{"compound": "Pt₃S₃Te₂Se", "system": "two-dimensional structure, +1% equibiaxial in-plane strain", "method": "r²SCAN+rVV10", "calculated band gap [eV]": 1.28}
{"compound": "MgCdZnO₃", "space_group": "P3m1", "system": "uniaxially strained by +3% along [0001]", "method": "PBE+D3", "calculated band gap [eV]": 0.49}
{"compound": "ordered MoSi₀.₅Ge₁.₅", "space_group": "Pm", "system": "at 15 GPa", "method": "r²SCAN", "calculated band gap [eV]": 0.00}
{"compound": "monoclinic ZrO₂", "system": "(001) biaxial strain, ε = +3%", "method": "HSE06@PBE", "calculated band gap [eV]": 5.48, "experimental value": "unstrained ZrO2 (P21/c): band gap 5.5 eV"}
{"compound": "LiAlZr₂O₆", "space_group": "P4/mmm", "method": "GGA-PBE", "calculated band gap [eV]": 0.00}
{"compound": "AuCl", "space_group": "P6₃/mmc", "method": "GGA-PBE", "calculated band gap [eV]": 0.00}
{"compound": "TlYS2", "space_group": "R-3m", "method": "GLLB-SC", "calculated band gap [eV]": 2.83}
{"compound": "PbZn₂SeTe₂", "space_group": "Imm2", "method": "mBJ", "calculated band gap [eV]": 1.55}
{"compound": "CaSn₂ZnSe₄", "space_group": "P4mm", "system": "at 2 GPa", "method": "rev-vdW-DF2", "calculated band gap [eV]": 0.00}
{"compound": "ε-FeSi-type NiSi", "system": "(001) biaxial strain, ε = +2%", "method": "r²SCAN", "calculated band gap [eV]": 0.00, "experimental value": "unstrained NiSi (Pnma): band gap 0 eV (a metal, no gap)"}
{"compound": "Eu₃FeO", "space_group": "Pm3̄m", "system": "(110) biaxial strain, ε = -1%", "method": "GGA-PBE", "calculated band gap [eV]": 0.00}
{"compound": "La₂CdS₄", "space_group": "I4̄2d", "method": "HSE03", "calculated band gap [eV]": 2.51, "experimental value": "La2CdS4 (Th3P4 type, I-43d): band gap 2.6 eV"}
{"compound": "protoenstatite (MgSiO₃)", "method": "HSE06@PBE", "calculated band gap [eV]": 6.77, "experimental value": "MgSiO3 (enstatite, Pbca): band gap 8.8 eV (300 K, normal-incidence specular reflectance)"}
{"compound": "WVCN", "space_group": "Pmm2", "system": "at 4 GPa", "method": "GGA-PBEsol", "calculated band gap [eV]": 0.00}
{"compound": "AuSn2", "space_group": "Pbca", "system": "-1.5% biaxial strain in the (001) plane", "method": "GGA-PBE", "calculated band gap [eV]": 0.00, "experimental value": "unstrained AuSn2 (Pbca): band gap 0 eV (a metal, no gap)"}
{"compound": "PbGeSe₄", "space_group": "Cmmm", "method": "r²SCAN", "calculated band gap [eV]": 0.00}
{"compound": "YGa₅N₆", "space_group": "P3̄m1", "system": "using the YSc₅N₆ cell parameters", "method": "GGA-PBEsol", "calculated band gap [eV]": 0.00}
{"compound": "ordered PbS₀.₅Se₀.₅", "space_group": "C2/m", "method": "B3PW91", "calculated band gap [eV]": 0.99, "experimental value": "PbS0.5Se0.5 (alloy, Fm-3m): band gap 0.33 eV (300 K)"}
{"compound": "NaCl-type AgI", "system": "(001) biaxial strain, ε = +0.8%", "method": "DFT-LDA", "calculated band gap [eV]": 0.21, "experimental value": "unstrained AgI (wurtzite, P63mc): band gap 2.8 eV (300 K)"}
{"compound": "Ge₂InSbTe₅", "space_group": "P3̄m1", "method": "DFT-LDA", "calculated band gap [eV]": 0.00}
{"compound": "PbBr₂", "space_group": "P6₃mc", "method": "PBE0", "calculated band gap [eV]": 4.08, "experimental value": "PbBr2 (Pnma): band gap 4.1 eV (8 K, two-photon excitation spectroscopy)"}
{"compound": "P-AuBr", "system": "uniaxially strained by +2% along [100]", "method": "GW (G₀W₀@PBEsol)", "calculated band gap [eV]": 2.52}
{"compound": "Y₃InN₄", "space_group": "R3̄m", "method": "HSE", "calculated band gap [eV]": 1.93}
{"compound": "rutile SnO2", "space_group": "P42/mnm", "system": "+2% biaxial strain in the (001) plane", "method": "GW (G₀W₀@PBE)", "calculated band gap [eV]": 1.65, "experimental value": "unstrained SnO2 (tetragonal, P42/mnm): band gap 3.6 eV"}